PBEsol+DMFT predicts that the molybdenum copper boride MoCu₂B₄ [Immm] has a calculated band gap of 0.00 eV.
GW (G₀W₀@HSE06) gives silver thiogallate [P3m1] (-3% uniaxial strain along [11-20]) a calculated band gap of 1.89 eV. As measured, unstrained AgGaS2 (I-42d) has a band gap of 2.67 eV (powder, UV-visible diffuse reflectance).